DFT results

| crystal | symmetry | system | functional | remark | result | expt. |
|---|---|---|---|---|---|---|
| W2O3S3 | Cmm2, No. 35 | - | PBE+D3(BJ) | - | energy of formation -1.08 eV per atom | - |
| Na2FeO4 | Cmcm, No. 63 | collinear AFM, moments changing sign from one (001) plane to the next | HSE06 hybrid DFT | - | net moment 0.00 μB per atom | - |
| Sr2TiSnO6 | I4/m, No. 87 | - | DFT (PBE) | doubtful | hole mass (harmonic mean over directions) 1.826 m_e | - |
| MoSe2 | - | 2D sheet | DFT (PBEsol) | - | hole mass (harmonic mean over directions) 0.643 m_e | - |
| NbTe4 | P4/mcc, No. 124 | - | r2SCAN meta-GGA | - | bulk modulus 38 GPa | - |
| Cd4ZnSeS4 | Cm | +2.4% uniaxial strain along [010] | DFT (PBEsol) | - | longest distance from Se to its first shell of neighbours 2.617 Å; mean transverse strain -0.841 % | - |
| simple cubic Bi | Pm-3m | - | r2SCAN+D3(BJ) | - | density of states within about 0.2 eV of the Fermi level 0.523 states/eV per atom; mean Fermi velocity 17.82 10⁵ m/s | - |
| MoN | P63/mmc, No. 194 | -1% equibiaxial strain in (0001) | PET-OMAD-S (machine-learned potential) | - | volume 9.7 Å³ per atom | unstrained MoN (P63mc): volume = 10.01 Å³/atom (diffraction) |
| rock salt CdTe | Fm-3m, No. 225 | - | DFT (PBEsol) | - | density 7.442 g/cm³; lattice constant a 5.984 Å; mean distance from the Cd site to its 6 nearest neighbours 2.992 Å | CdTe (phase not stated): density = 5.87 g/cm³ (4 K) |
| ordered VSn0.5Si0.5H | Pmm2, No. 25 | - | DFT-LDA | doubtful: it includes the strain energy of another functional's geometry | energy of formation -0.20 eV per atom | - |
| CuOsCa2O6 | Fm-3m, No. 225 | keeping the LiOsCa2O6 lattice | r2SCAN meta-GGA | - | net moment 0.35 μB per atom | - |
| EuNi4Cd4 | P63/mmc, No. 194 | - | PBE+U | - | lattice constant a 4.403 Å; lattice constant c 20.43 Å | - |